Calculated properties

NaCl-type LaSb, compare: elements | RPBE | GGA-RPBE atomic volume 36.13 Å3/atom | RPBE formation energy -1.285 eV/atom [experiment: volume 34.17 Å³/atom (diffraction), formation enthalpy -70.8 kcal/mol (NaCl type)]
LiAcTl2 [Fm-3m] | r2SCAN | density 9.07 g/cm3 | energy relative to competing phases 58 meV atom⁻¹ | energy of cohesion 2.71 eV/atom | density of states at the Fermi energy 0.31 per eV per atom
TaCrLaSrO6 [P21, no. 4] | r2SCAN | density 6.99 g/cm3 | energy relative to competing phases 80 meV atom⁻¹ | energy of cohesion 6.56 eV/atom
Rb2CuTaS4 [Fddd] | HSE06 | volume per atom 29.4 Å3/atom [experiment: volume 28.19 Å³/atom (diffraction)]
cesium gold sulfide CsAuS3 [C2/c, no. 15] | r2SCAN+rVV10 | bulk modulus K 18 GPa
barium calcium plutonium oxide Ba2CaPuO6 [P21/c, no. 14] | r2SCAN | volume per atom 16.1 Å3/atom
scandium rhodium sulfide Sc5Rh3S12 [R-3, no. 148] | r2SCAN | calculated smallest direct gap 1.46 eV
ClO2 [P-1, no. 2] | r2SCAN+D4 | density 2.38 g/cm3 | energy relative to competing phases 202 meV atom⁻¹
IrSiSb [Pmn21, no. 31] | r2SCAN | total magnetic moment per atom 0.00 μB per atom
rubidium osmium oxide Rb2OsO4 [C2/m, no. 12] | PBE | density 4.69 g/cm3 | energy relative to competing phases -22 meV atom⁻¹ | energy of cohesion 4.61 eV/atom
BiKSI2 [P21/m, no. 11] | r2SCAN | formation energy per atom -0.90 eV/atom
RbGeF3 [R3c] | HSE06 | calculated smallest direct gap 6.04 eV